{"compound": "Sb2S3", "space_group": "C2/m", "system": "Mg_Sb center (3-fold site), site fraction 1/12", "method": "r²SCAN+rVV10", "computed widest band gap in the vicinity of the Fermi level [eV]": 1.114, "computed HOMO-LUMO gap [eV]": 0.000, "experimental value": "undoped Sb2S3 (stibnite, orthorhombic, Pnma): band gap = 1.71 eV (powder, UV-vis reflectance)"}
{"compound": "wurtzite ZnO", "space_group": "P63mc", "system": "Mg substituting for Zn, 12.5% Mg", "method": "HSEsol", "computed widest band gap in the vicinity of the Fermi level [eV]": 2.591, "computed HOMO-LUMO gap [eV]": 2.591, "experimental value": "undoped ZnO (wurtzite, P63mc): band gap = 3.2 eV"}
{"compound": "ordered In0.75Ga0.25Se", "space_group": "P3m1", "method": "r²SCAN+D3(BJ)", "lattice parameter a [angstrom]": 3.950, "c lattice constant [angstrom]": 16.77}
{"compound": "Tl3AlGa2Se5Te", "space_group": "Cm", "method": "HSE06@PBE", "computed energy band gap [eV]": 0.9}